## beta-tritin tetranitride, (0001) surface plane, 6.9-Å-thick slab
rev-vdW-DF2 results
E_vac − E_VBM: 6.0 eV
measured: Sn3N4 (Fd-3m): ionisation energy = 5.9 eV (film)

## ordered Ga0.5Al1.5S3 [Cm, No. 8], (010) surface plane, 3.6-Å-thick slab
r²SCAN results
E_vac − E_VBM: 5.8 eV